Simulation summary

1. vanadium tantalum carbide VTaC2 (space group R-3m): DFT-PBE density of states within about 0.2 eV of the Fermi level 0.423 states/eV per atom, mean Fermi velocity 4.760 10⁵ m/s
2. InB7N8 (space group Imm2): DFT (LDA) (remark: doubtful: it includes the strain energy of another functional's geometry) formation energy -0.93 eV per atom
3. SrNiSi2O6 (space group C2/c): PBE+U lattice constant a 9.942 Å, lattice constant b 9.275 Å, lattice constant c 5.319 Å, β of the conventional cell 105.1 °
4. lead tin titanium oxide Pb2SnTiO6 (space group P4/mmm): SevenNet-l3i5 (machine-learned potential) (remark: without LO-TO splitting) highest zone-center phonon frequency 733 cm⁻¹
5. Al-Cu compound AlCu (space group Pm-3m), pressure: 8 GPa: EAM (force field) volume 11.2 Å³ per atom [experiment: AlCu (C2/m) at ambient pressure: volume 14.03 Å³/atom (diffraction)]
6. FePt2Ni (space group P4/mmm), +2% uniaxial strain along [001], other dimensions held: DFT-PBEsol mean distance to the nearest neighbour 2.656 Å, shortest distance from Ni to its first shell of neighbours 2.656 Å, longest distance from Ni to its first shell of neighbours 2.694 Å
7. Al2AsSb (space group P4/mmm), pressure: 1 GPa: DFT (LDA) (remark: without LO-TO splitting) highest zone-center phonon frequency 280 cm⁻¹
8. magnesium gallium arsenide MgGa2As2 (space group R-3m): DFT (LDA) formation energy -0.33 eV per atom
9. MoReS2Se2, 2D slab, +1.5% in-plane biaxial strain: DFT-PBEsol mean distance to the nearest neighbour 2.423 Å, height between the outermost atoms 3.378 Å, shortest distance from Se to its first shell of neighbours 2.500 Å, longest distance from Se to its first shell of neighbours 2.574 Å
10. gallium scandium aluminum oxide GaScAl2O6 (space group R3), ε_biax = +1% in the (0001) plane: PET-MAD-S 1.6 (machine-learned potential) energy relative to the unstrained cell 2.963 meV/atom, mean in-plane stress, positive in tension 4.940 GPa
11. Dion–Jacobson CsCa2Nb3O10 (space group P4/mmm): HSE06@PBE calculated band gap 3.53 eV [experiment: CsCa2Nb3O10 (Pna21): band gap 3.65 eV (powder, diffuse reflectance)]
12. barium calcium titanium oxide BaCaTi2O6 (space group P4/mmm): DFT-PBE mean electron effective mass 0.59 electron masses